DFT results

LaSnGe in #63 / r2SCAN / bulk modulus: 64 GPa
AlB2-type scandium diboride / r2SCAN / bulk modulus: 196 GPa; vs measured: bulk modulus = 196 GPa (powder, high-pressure X-ray diffraction)
CaY2O2 in I4/mmm / r²SCAN+rVV10 / bulk modulus: 44 GPa
perovskite CsCaH3 in Pm-3m / r²SCAN+rVV10 / bulk modulus: 26 GPa